C12H8BrFO (Cc): theory against experiment

Volume
- calculated, r2SCAN+rVV10: 10.7 Å³/atom
- expt.: 11.24 Å³/atom (150 K, diffraction)